Ba<sub>2</sub>CdH<sub>6</sub> (Fm-3m) was studied in PBEsol, where its bulk modulus equals 39 GPa. Within PBEsol, fluorite-type PtIn<sub>2</sub> (remark: doubtful) is found to have a density of states within about 0.4 eV of the Fermi level of 0.346 states/eV per atom. antiperovskite Sr<sub>3</sub>SnO (Pm-3m) (biaxial ε<sub>∥</sub> = -1.2%, (001) plane) was studied in N12, where its lowest optical phonon at the zone centre (negative if imaginary) equals 87.80 cm⁻¹. SrNiRuGe<sub>2</sub> (F222) was studied in LDA, where its theoretical band gap equals 0.00 eV. Within WC, WMoC (P-3m1) is found to have a density of states within about 0.2 eV of the Fermi level of 0.485 states/eV per atom. SrPbHf<sub>2</sub>O<sub>6</sub> (Imm2) (+2% axial strain in the [001] direction) was studied in r2SCANh, where its theoretical band gap equals 4.65 eV. Within HSE06, Ti3Sn (Pm-3m) (remark: without LO-TO splitting) is found to have a highest zone-center phonon of 259 cm-1. cubic barium silicide (biaxial ε<sub>∥</sub> = +1%, (111) plane) was studied in MACE-MPA-0 (machine-learned potential) (remark: without LO-TO splitting), where its highest zone-center phonon equals 298 cm-1. As measured, BaSi2 (orthorhombic, Pnma) has a highest zone-centre phonon of 486 cm⁻¹ (film, Raman microscopy). Within HSE12+SOC, Cu<sub>2</sub>CdGeS<sub>2</sub>Se<sub>2</sub> (Fmm2) is found to have a theoretical smallest direct gap of 1.523 eV. Within MS-PBEl, Nb<sub>2</sub>BSb (P6<sub>3</sub>/mmc) is found to have a theoretical band gap of 0.00 eV. Within LDA, Ta2MnVPt4 (Cmmm) is found to have a density of states within about 0.2 eV of the Fermi level of 0.718 states/eV per atom, a spin polarisation near the Fermi level of 7.73 % and a largest spin moment on one atom of 2.547 μB. Within HISS, CuC<sub>2</sub>N<sub>2</sub>S<sub>2</sub> (P-1) (remark: not the ground state) is found to have a largest spin moment on one atom of 0.671 μB. When it is measured, the ordered moment is 0.3 μB (triclinic chain structure, for Cu, 1.4 K, powder neutron diffraction). L12 Fe<sub>3</sub>Ga (Pm-3m) was studied in HSE06, where its magnetic moment equals 2.02 μB/atom. In3GaP3Sb (R3m) (+1.5% uniaxial strain along [1-100]) was studied in PBEsol, where its energy relative to the unstrained cell equals 1.536 meV/atom and its uniaxial stress, positive in tension equals 1.279 GPa. Within WC, Ta<sub>2</sub>WB<sub>6</sub> (R-3m) is found to have a volume of 9.0 Å³/atom. Within optB86b-vdW, Al8AsN7 (F-43m) (remark: doubtful: it includes the strain energy of another functional's geometry) is found to have an energy of mixing from AlAs and AlN in the F-43m structure of 254.4 meV/atom. D022 VNi3 (I4/mmm) was studied in vdW-DF2, where its volume equals 12.0 Å³/atom. Experimentally, it has a volume of 11.31 Å³/atom (diffraction). ScGeS (P4/nmm) was studied in HSE06, where its formation energy equals -1.30 eV/atom. Within PBEsol+SOC, manganese hexafluorozirconate (R-3) is found to have a magnetic moment of 0.62 μB/atom. NaAgSe (Cmme) (with the lattice vectors of NaAgS) was studied in r2SCAN, where its theoretical band gap equals 2.32 eV. Cd<sub>4</sub>SSe<sub>2</sub>Te (P3m1) was studied in PBEsol, where its bulk modulus equals 50 GPa. Within vdW-DF3-opt1, NbMo<sub>2</sub>Se<sub>2</sub>Te<sub>4</sub> (P3m1) is found to have a formation energy of -0.44 eV/atom. B4PAs2Sb (R3m) (+1% biaxial strain in the (11-20) plane) was studied in SevenNet-l3i5 (machine-learned potential), where its volume equals 14.5 Å³/atom. Within r2SCAN, BaCd<sub>2</sub>O<sub>3</sub> (P-3m1) is found to have a volume of 15.4 Å³/atom.